DFT results

We ran DFT-HSE06 on MgZnO2 (space group P2/m) and found that its calculated direct gap Eg^dir is 3.67 eV. As measured, MgZnO2 (alloy, P63mc) has a band gap of 4.5 eV (film).
When a H_i center in Al2Be3Hg3Cu3BTe12 (space group I-4, #82) is calculated with r2SCAN, against HSE06's band edges, the formation energy of H_i⁺ at the VBM is 1.44 eV.
When ThTaN3 (space group Pm-3m) is calculated with DFT-r2SCAN, the bulk modulus K is 259 GPa.
We ran r2SCAN+D4 on LaC9 (space group P-3m1, #164) and found that its net magnetic moment μ is 0.00 μB per atom.
When Ga3Ni5Ba (space group Pmm2, #25) is calculated with DFT-r2SCAN, the formation enthalpy is -0.29 eV/atom.
When CsMg(BF4)3 (space group R-3) is calculated with DFT-r2SCAN, the net magnetic moment μ is 0.00 μB per atom.
When Ti20Li9N30 (space group C2/m, #12) is calculated with DFT-r2SCAN, the calculated E_gap is 0.00 eV.
We ran DFT-r2SCAN on Nb7HfMgC6As4 (space group Pm, #6) and found that its formation enthalpy is -0.62 eV/atom.
When Co3RuPd2 (space group P4mm) is calculated with DFT-r2SCAN, the calculated E_gap is 0.00 eV.
We ran r2SCAN+rVV10 on ordered Hg0.8Cd0.2Te (space group P2_1, #4) and found that its calculated density is 6.69 g/cm³, its decomposition energy (negative if stable) is 45 meV per atom and its E_coh is 1.87 eV/atom.
When YTiSi (space group I4/mmm) is calculated with DFT-r2SCAN, the net magnetic moment μ is 0.60 μB per atom.
We ran DFT-HSE06 on K4O5S (space group Cmc2_1, #36) and found that its calculated direct gap Eg^dir is 2.99 eV.
We ran DFT-r2SCAN on Zr4SiC2 (space group Cmcm, #63) and found that its net magnetic moment μ is 0.00 μB per atom.
We ran BEEF-vdW, on RPBE's structures on Au2AgCu(102) surface (space group P4/mmm, #123) and found that its O adsorption energy (BEEF-vdW) is 1.40 eV, its BEEF-vdW-computed energy of adsorption for OH is 0.34 eV and its ΔE_O* − ΔE_OH* (BEEF-vdW) is 1.07 eV.
We ran DFT-HSE06 on BiOS (space group I4/mmm, #139) and found that its calculated E_gap is 1.08 eV.
When the (110) surface of BeSnP2 (space group I-42d) is calculated with DFT-r2SCAN, the γ_surf is 1.00 J m⁻².
When MgCa5Li8Si4N12 (space group C2/m, #12) is calculated with an estimate of Ce³⁺'s light (PBEsol ΔSCF and a learned potential's force constants, scaled to measurement), the est. Ce(III) 5d-to-4f transition energy in emission is 2.19 eV.
We ran DFT-HSE06 on ordered Sn0.5Ge0.5O2 (space group P2/c, #13) and found that its calculated direct gap Eg^dir is 3.53 eV and its calculated band gap including spin-orbit coupling is 3.53 eV.
We ran DFT-r2SCAN on barium fluoride(11-20) surface (space group P-62m, #189) and found that its γ_surf is 0.53 J m⁻². Experiment gives BaF2 (Fm-3m) a surface energy of 0.28 J/m² (single crystal, solid-vapour).
We ran DFT-HSE06 on GdGe15Te31I (space group P1, #1) and found that its calculated E_gap is 0.86 eV.
We ran r2SCAN+rVV10 on the (0001) surface of BeF2 (space group R-3m) and found that its ionization potential (semilocal DFT) is 10.43 eV and its electron affinity χ from a semilocal functional is 1.42 eV.
When CrAl3O6 (space group P2_1/m, #11) is calculated with r2SCAN+U, the formation enthalpy is -3.12 eV/atom.
When Al2HgS4(102) surface (space group P-42c, #112) (slab: large) is calculated with the study of adsorption in HSE06 (starting from r2SCAN+rVV10's structures), the HSE06 adsorption energy of CO is -0.66 eV.
We ran HSEsol on Ag4Na20Ge8PoSe27 (space group P1, #1) and found that its formation enthalpy is -0.82 eV/atom.